Calculated properties

At the WC level, tetragonal YSrSi₄ (space group I4̄m2) shows a density of states within about 0.2 eV of the Fermi energy of 0.359 states/eV per atom.

According to DFT (PBEsol), RbSnTe2F (space group P21/m) has a calculated energy band gap of 0.00 eV.

According to r2SCAN meta-GGA, cubic V₄WNb (space group F4̄3m) has a lowest optical phonon frequency at Γ (imaginary shown as negative) of 165.1 cm-1.

At the DFT (PBEsol) level, orthorhombic Sn₂F₃Br (space group Cmcm) shows a formation enthalpy of -1.92 eV/atom.

According to DFT-LDA, cubic Laves phase Cr₂Zr has a density of states within about 0.2 eV of the Fermi energy of 0.673 states/eV per atom.

According to rVV10, rhombohedral ZnCuLa₂ (space group R3m) has a formation enthalpy of -0.18 eV/atom.

According to DFT (PBEsol), orthorhombic Ni₃MnLu₂Ge₄ (space group C222) has a mean interatomic distance between nickel and its 4 nearest neighbouring atoms of 2.320 angstrom.

According to r2SCAN meta-GGA, Cu3Au-type Ir₃Hf has a K_0 of 304 GPa. Experiment gives Ir3Hf (Pm-3m) a bulk modulus of 297.9 GPa (sound velocity).

According to DFT-LDA, orthorhombic FeNbW (space group Imma) has a net spin moment of 0.39 μB/atom.

At the HSE06 hybrid DFT level, Ba3SiO5 (space group P-43m) shows a volume of 18.3 Å^3/atom. In the lab, Ba3SiO5 (I4/mcm) shows a volume of 16.62 Å³/atom (diffraction).

According to HSE06+D3(BJ), trigonal SnSSe (space group P3̄m1) (remark: without LO-TO splitting) has an ω_max(Γ) of 348 cm-1.

According to rev-vdW-DF2, orthorhombic TiZrC₂ (space group Pmmn) has a density of states within about 0.2 eV of the Fermi energy of 0.150 states/eV per atom.

According to evGW0@r2SCAN, CaTlInCl4 (space group Cm) has a calculated energy band gap of 5.14 eV.

At the DFT (PBEsol) level, Ag2NaIrH6 (space group Fm-3m) shows a relative permittivity ε_r (electronic contribution, averaged over directions) of 5.962, a long-wavelength refractive index n_∞ averaged over polarisation directions of 2.442 and a signed birefringence (n_ε − n_ω) of 0.000.

At the PET-MAD-S 1.6 (machine-learned potential) level, monoclinic Cd₆S₂Te₃Se (space group Cm) shows a polycrystalline shear wave velocity of 1.615 km s⁻¹ and an elastic Debye temperature θ_D of 172.8 K.

According to DFT (PBEsol), hexagonal GaPdO₂ (space group P6₃/mmc) has an elastic tensor component C33 of 574.1 GPa, an elastic tensor component C44 of 43.43 GPa, a polycrystalline Poisson's ratio ν (Hill average) of 0.320, an isotropic aggregate V_P of 6.132 km s⁻¹, a polycrystalline shear wave velocity of 3.158 km s⁻¹ and an elastic Debye temperature θ_D of 470.4 K.

According to DFT (PBEsol), rhombohedral SnLa₂BaO₆ (space group R3) has a volume of 16.6 Å^3/atom.

At the DFT (PBEsol) level, K2CaIBr3 (space group Cm) shows a VRH shear modulus G of 8.84 GPa, a VRH Young's modulus of 22.34 GPa, a max. Γ phonon freq. (computed cell) of 200.7 cm-1, a mixing enthalpy with respect to C2/m K₂CaBr₄ and C2/m K₂CaI₄ of -2.736 meV atom⁻¹, a polycrystalline Poisson's ratio ν (Hill average) of 0.263 and an isotropic aggregate V_P of 2.849 km s⁻¹.

According to MACE-MPA-0 (machine-learned potential), monoclinic AlPt₂Pd₂ (space group C2/m) has a volume of 15.1 Å^3/atom.

At the CAM-B3LYP level, hexagonal ScRbO₂ (space group P6₃/mmc) shows a calculated minimum direct band gap of 8.771 eV.

At the HSE12 level, CaSnSe2 (space group R-3m) shows a calculated energy band gap of 1.66 eV.

At the r2SCAN meta-GGA level, tetragonal TlKH₂Cl₄ (space group I422) shows an effective mass of electrons of 0.59 m₀.

At the r2SCAN meta-GGA level, orthorhombic CuCd₅Pd₂ (space group Cmmm) (cell parameters taken from Pd₂Cd₅Au) shows an avg. NN distance r_NN of 2.894 angstrom and a mean Cu-site bond distance (CN = 12) of 2.932 angstrom.

According to r2SCAN meta-GGA, Nb3Al5 (space group Fmm2) (remark: doubtful) has a resistivity ρ at 300 K of 160.9 uOhm cm.

According to r2SCAN meta-GGA, trigonal Sc₂C (space group P3̄m1) (+0.5% biaxial strain parallel to (0001)) has a cell parameter a of 3.339 angstrom, a cell length c of 5.655 angstrom, a mass density of 3.099 g/cc, an avg. NN distance r_NN of 2.285 angstrom, a shortest C–neighbor distance in the first coordination shell of 2.285 angstrom and a maximum first-shell C–neighbour separation r_max of 2.285 angstrom.

According to HSE12+SOC, trigonal Pt₂HfSe₃Te₃ (space group P3m1) has a density of states within about 0.2 eV of the Fermi energy of 0.101 states/eV per atom.

According to WC, hexagonal AuLuSi (space group P6₃/mmc) (cell parameters taken from LaAuSi) has a density of states within about 0.2 eV of the Fermi energy of 0.456 states/eV per atom.

At the r2SCAN+SOC level, tetragonal PdHfHg (space group P4/nmm) (remark: doubtful: it includes the strain energy of another functional's geometry) shows a formation enthalpy of -0.42 eV/atom.

According to MACE-MPA-0 (machine-learned potential), TiCuB (space group Cmcm) (-1.5% biaxial strain in the (001) plane) has a volume of 10.7 Å^3/atom.

According to MACE-MPA-0 (machine-learned potential), tetragonal Au₂Nb₃ (space group I4/mmm) (-2.4% biaxial strain parallel to (001)) has a volume of 17.7 Å^3/atom. In experiments on unstrained Au2Nb3 (I4/mmm), the volume is 17.34 Å³/atom (diffraction).

According to DFT (PBEsol), monoclinic Ge₆S₃Se₂Te (space group C2/m) has a lowest optical phonon frequency at Γ (imaginary shown as negative) of -68.89 cm-1.

According to DFT (PBEsol), hexagonal AgLa₂Si₃ (space group P6̄m2) has a resistivity–mean free path product in the basal plane of 12.71 10⁻¹⁶ Ω m², a ρ × λ parallel to the c axis of 46.12 10⁻¹⁶ Ω m², a polycrystalline Poisson's ratio ν (Hill average) of 0.307, an isotropic aggregate V_P of 4.816 km s⁻¹, a polycrystalline shear wave velocity of 2.543 km s⁻¹ and an elastic Debye temperature θ_D of 302.3 K.